Simulation summary

Crystal  Symmetry  Case  Method  V/N [Å^3/atom]  measured
FeMnYSi2  C2  -  PET-OMat-S (machine-learned potential)  15.3  -
Sn4HfS4Se6  P3m1  -  PET-OMat-S+D3(BJ) (machine-learned potential)  24.3  -
HfTiCo2B6  C2/m  -  r²SCAN  8.6  -
PbCuAu2S4  I-42m  -  GGA-PBEsol  22.1  -
GaIr7  Fm-3m  -  r²SCAN  14.2  -
tiemannite (mercury selenide)  -  -  r²SCAN  29.7  volume = 28.07 Å³/atom (diffraction)
CuAgBiO3  Pc  -  GGA-PBEsol  13.9  -
In4CdP4Se  R3m  -  r²SCAN  26.3  -
Li9NO3  Pm-3m  -  r²SCAN  8.1  -
MoVP2  P63/mmc  -  r²SCAN  13.8  -
BaSi7P10  P1  -1.6% biaxial strain in the (001) plane  GGA-PBEsol  19.6  -
AlIn2BAs4  Amm2  -  r²SCAN  23.0  -
C2H8N2  P21/c  at 2 GPa  r2SCAN+D4  6.2  C2H8N2 (P21/c) at ambient pressure: volume = 7.62 Å³/atom (296 K, diffraction)
Rh5Pt  Cmmm  -  SevenNet-0 (machine-learned potential)  14.5  -
Al3MgSr2  Cm  -  r²SCAN  26.9  Al3MgSr2 (P63/mmc): volume = 29.69 Å³/atom (293 K, diffraction)
Si4Ge3Sn  Amm2  at 2 GPa  optB88-vdW  23.0  -